First-principles data

Ag₂SiTe₃ (space group Cm)
functional: MGGAC
DOS within ~0.4 eV of EF: 0.323 states/eV per atom

NbSe2Cl2, sheet, +2% uniaxial strain in its plane, at right angles to a shortest lattice vector, other dimensions held
functional: HSE12
calculated VBM–CBM gap: 2.41 eV

trigonal elemental selenium (space group P3₁21), uniaxially strained by +1.5% along [11-20]
functional: r2SCAN+D3(BJ)
remark: without LO-TO splitting
highest phonon wavenumber at q = 0 (without LO–TO splitting): 236 cm⁻¹
experiment: unstrained Se (chain-structured selenium, P3121): highest zone-centre phonon = 236 cm⁻¹ (powder, Raman spectroscopy)

YAlB2O6 (space group R-3)
functional: DFT-r2SCAN
Voigt–Reuss–Hill shear modulus: 87.89 GPa
E_Hill: 227.3 GPa
stiffness matrix element C11: 387.4 GPa
stiffness matrix element C12: 131.2 GPa
stiffness matrix element C13: 110.3 GPa

WNiRu3 (space group Cm)
functional: vdW-DF3-opt1
mean atomic volume: 13.4 Å³ per atom

cubic perovskite PbMoO₃ (space group Pm-3m)
functional: DFT-HSE06
DOS within ~0.4 eV of EF: 0.318 states/eV per atom

C₁₄H₁₄N₄O₄ (space group P-1), at p = 1 GPa
functional: HSE06+D3
calculated VBM–CBM gap: 3.12 eV

MgPdGa (space group P2₁/c)
functional: GAM
remark: doubtful: it includes the strain energy of another functional's geometry
heat of formation: -0.33 eV per atom

HgCd₃S₄ (space group R3m), fixed HgZn₃S₄ cell
functional: DD-r2SCANH
calculated lowest direct band-gap energy E_dir: 2.068 eV

Li₂LaSbTe₃S (space group Pm)
functional: rVV10
orientationally averaged effective hole mass (harmonic average): 0.315 m_0

Ga₇AlAs₂Sb₆ (space group Pm), biaxially strained by +2.4% in the (001) plane
functional: PET-OMAD-S+D3(BJ) (machine-learned potential)
total energy per atom referenced to zero strain: 6.887 meV/atom
direction-averaged in-plane stress σip (positive for tension): 1.702 GPa

Mg4HgS5 (space group R-3m)
functional: DFT-HSE06
calculated lowest direct band-gap energy E_dir: 2.260 eV
median optical excitation energy: 7.104 eV

LuCuNiGe₂ (space group I-4m2)
functional: DFT-PBEsol
ρ: 9.469 g cm⁻³
mean NN distance: 2.490 Å
lattice parameter a: 3.942 Å
lattice parameter c: 9.985 Å
mean bond length between the Lu site and its 16 nearest neighbours: 3.110 Å

cubic spinel magnesium manganese(III) oxide (space group Fd-3m)
functional: DFT-r2SCAN
mean atomic volume: 10.8 Å³ per atom
experiment: MgMn2O4 (I41/amd): volume = 10.88 Å³/atom (diffraction)

OsInO₄ (space group P2₁/c)
functional: DFT-r2SCAN
remark: doubtful: two programs disagree under PBEsol
heat of formation: -1.36 eV per atom

Mn₅Pt (space group P-62m)
functional: SevenNet-l3i5 (machine-learned potential)
heat of formation: -0.06 eV per atom

La2CoCuO6 (space group R-3)
functional: PET-OMat-S (machine-learned potential)
Voigt–Reuss–Hill shear modulus: 57.60 GPa
E_Hill: 152.4 GPa
stiffness matrix element C11: 222.4 GPa
stiffness matrix element C12: 116.2 GPa
stiffness matrix element C13: 93.14 GPa
stiffness matrix element C33: 245.0 GPa

Au2Al2SeS3 (space group C2)
functional: DFT-PBEsol
Voigt–Reuss–Hill shear modulus: 19.10 GPa
E_Hill: 50.96 GPa
Hill-averaged Poisson ratio: 0.334
speed of sound (longitudinal, polycrystalline): 3.514 km/s
polycrystalline transverse sound velocity: 1.754 km/s
ΘD (elastic): 212.9 K

MnNi₂Mg₃ (space group P4/mmm)
functional: DFT (LDA)
remark: not the ground state
net magnetization: 0.00 Bohr magnetons per atom

BaCuZn₃ (space group Pm-3m)
functional: DFT-HSE06
mean atomic volume: 22.7 Å³ per atom

cinnabar-type HgSe (space group P3221), +2.4% shear strain between [11-20] and [1-100]
functional: r2SCAN+D3(BJ)
orientationally averaged effective hole mass (harmonic average): 0.882 m_0
median optical excitation energy: 3.756 eV
total energy per atom referenced to zero strain: 0.701 meV/atom
shear stress τ: 0.359 GPa
experiment: unstrained HgSe (zinc blende, F-43m): hole mass = 0.78 m_e

LaAgSbF (space group P4/nmm), -3% uniaxial strain along [001]
functional: AM05
DOS within ~0.2 eV of EF: 0.035 states/eV per atom

HgMg₂S₂Se (space group P3m1)
functional: DFT-HSE06
calculated VBM–CBM gap: 1.62 eV

Ir₅Pd (space group P4/mmm)
functional: DFT-HSE06
K0: 347 GPa